{"compound": "Cu3ScSe3", "space_group": "R-3", "system": "(0001) slab", "method": "r2SCAN", "ionization energy [eV]": 5.5}
{"compound": "Ag2Ga2TeS3", "space_group": "C2", "method": "r2SCAN", "atomic volume [A^3/atom]": 24}
{"compound": "eta-Mn3N2", "space_group": "I4/mmm", "method": "r2SCAN", "remark": "not an altermagnet", "degree of spin polarisation of a current flowing in the best direction [%]": 0.00, "largest altermagnetic band splitting [eV]": 0.00, "average AM spin splitting [eV]": 0.000}
{"compound": "SrSbF5", "space_group": "Pbcm", "method": "r2SCAN+rVV10", "atomic volume [A^3/atom]": 15, "observed": "volume 15.55 Å³/atom (diffraction)"}
{"compound": "TaWSi", "space_group": "Pnma", "method": "r2SCAN", "atomic volume [A^3/atom]": 15}
{"compound": "Li8Bi2Te", "space_group": "Immm", "method": "r2SCAN", "theoretical E_gap [eV]": 1.0}
{"compound": "NaCdAs", "space_group": "P4/nmm", "method": "r2SCAN", "atomic volume [A^3/atom]": 24, "observed": "NaCdAs (Pnma): volume 22.71 Å³/atom (diffraction)"}
{"compound": "niobium-germanium", "space_group": "P42/n", "system": "no spin", "method": "r2SCAN", "D_calc [g/cc]": 8.34, "cohesive energy [eV atom⁻¹]": 6.17, "electronic DOS g(EF) [per eV per atom]": 0.602, "observed": "Nb3Ge (β-W type, Pm-3n): density 8.47 g/cm³ (X-ray density)"}
{"compound": "2H-tin disulfide", "method": "r2SCAN+rVV10", "atomic volume [A^3/atom]": 23}
{"compound": "Na2Ni3O5", "space_group": "P-1", "method": "r2SCAN+U", "magnetic moment per atom [μ_B/atom]": 0.0}
{"compound": "δ-manganese orthogermanate", "system": "(011) slab", "method": "r2SCAN+U", "E_surf [J m-2]": 1.2}
{"compound": "CrB-type tantalum monoboride", "method": "PBEsol", "shear modulus [GPa]": 227, "Young's modulus E [GPa]": 544}
{"compound": "HfZrN2", "space_group": "R-3m", "method": "r2SCAN", "ΔHf [eV atom⁻¹]": -1.9}
{"compound": "Mg2Sn2As3P", "space_group": "C2", "method": "r2SCAN+rVV10", "atomic volume [A^3/atom]": 27}
{"compound": "cobalt niobate", "space_group": "P42/mnm", "method": "r2SCAN+DMFT at 600 K, paramagnetic", "largest equal-time local moment ⟨m_z²⟩^(1/2) from dynamical mean-field theory (DMFT) [Bohr magnetons]": 2.86, "largest screened local moment along one axis from paramagnetic DMFT [Bohr magnetons]": 2.83, "paramagnetic DFT+DMFT gap [eV]": 2.77}
{"compound": "lithium oxychloride", "space_group": "Pm-3m", "system": "(100) slab", "method": "r2SCAN", "E_surf [J m-2]": 0.5}